First-principles data

[HISS] Fr4RbBr5 (Immm), (100) surface, 10.2 Å film: calculated lowest direct bandgap = 5.040 eV
[PBEsol] BaLaZn2Si2 (P-3m1): N(E) within ~0.4 eV of E_F = 0.543 states/eV per atom
[r2SCAN] AuSn(110) (Pm-3m), 14.8 Å thick: E_surf = 0.4 J m-2
[PBEsol] Ba4BiOP(100) (I4mm), 7.7 Å thick: E_surf = 0.6 J m-2
[r2SCAN] IrNb2Si2 (P4/mbm): V/N = 15 Å³/atom
[r2SCAN+rVV10] NiO6OsTl2 (Fm-3m), substitutional Cr on the Ni site (CrNi), 1/4 substitution (remark: not the ground state; doubtful): net μ_spin per cell = 10 Bohr magnetons
[PBEsol] Co3PdTi4(11-20) (R-3m), 8.5 Å thick (remark: doubtful): largest local spin magnetic moment μ_spin = 0.111 Bohr magnetons
[N12] Au2CoSc3 (P4/mmm) (remark: doubtful: it includes the strain energy of another functional's geometry): E_form = -0.6 eV/atom
[PET-MAD-S 1.6 (machine-learned potential)] ZnNbF6 (R-3): elastic stiffness c44 = 39.76 GPa, ν_VRH = 0.144, longitudinal sound velocity v_l (polycrystalline) = 3.737 km s⁻¹, aggregate shear-wave velocity V_S = 2.410 km s⁻¹, Debye temperature from elastic wave velocities = 332.6 K
[HSE06] Al5CoY (P4/mmm), substitutional Fe on the Co site (FeCo), 25% Fe-doped: N(E) within ~0.4 eV of E_F = 0.244 states/eV per atom
[PBEsol] AgAuIn5Ni5 (Cm), substitutional Pt on the Ni site (PtNi) (site 1 of 3), 1/15 substitution: N(E) within ~0.4 eV of E_F = 0.485 states/eV per atom
[MS-PBEl] Cl5Cs4Tl (I4), neutral interstitial Tl (Tl_i), 40-atom supercell, referenced to the pure elements (remark: doubtful: it includes the strain energy of another functional's geometry): E_form = 1.8 eV
[PBEsol+DMFT] CoCu16Ru (C2/m): largest paramagnetic-state d-shell local moment at long times = 1.465 Bohr magnetons, instantaneous d-shell moment (maximum over sites) = 1.752 Bohr magnetons, mass enhancement m*/m = 3.453
[HSE06] Mg3N2 (magnesium nitride) (P6_3/mmc), (10-10) facet, 9.0 Å thick: calculated electronic band gap = 1.2 eV [observed: bulk Mg3N2 (Ia-3): band gap = 2.8 eV]
[HSE06] Ca4GeTe5 (I4): calculated electronic band gap = 2.5 eV
[r2SCAN] Co2Cu6Ni2PdPt5 (P1): E_form = 0.0 eV/atom
[r2SCAN] Cu2LaSi2 (Fmmm): N(E) within ~0.4 eV of E_F = 0.266 states/eV per atom, polycrystalline shear modulus in the Voigt-Reuss-Hill approximation = 73.02 GPa, Young's modulus E in the Hill approximation = 180.4 GPa, ν_VRH = 0.235, longitudinal sound velocity v_l (polycrystalline) = 5.792 km s⁻¹, aggregate shear-wave velocity V_S = 3.409 km s⁻¹
[HSE06] NdNi2P2 (I4/mmm): N(E) within ~0.4 eV of E_F = 0.245 states/eV per atom, near-E_F spin polarization = -0.88 %, largest local spin magnetic moment μ_spin = 3.004 Bohr magnetons
[HISS] Ir6NbTi5(001) (Immm), 12.2 Å thick: calculated electronic band gap = 0.0 eV
[HSE12+SOC] ordered Mg0.4Zn0.6S0.8Te0.2(11-20) (R3m), 3.9 Å thick: calculated lowest direct bandgap = 3.733 eV
[MACE-MPA-0 (machine-learned potential)] CaGeZn (P-6m2): V/N = 22 Å³/atom
[r2SCAN] CaInPdPt (F-43m): N(E) within ~0.4 eV of E_F = 0.431 states/eV per atom
[HSE06] Hf4ZrC5 (I4/m), (100) surface, 14.6 Å film: N(E) within ~0.2 eV of E_F = 0.071 states/eV per atom
[LDA] GeN2Sr(001) (P2_1/c), 5.2 Å thick: electron affinity = 2.2 eV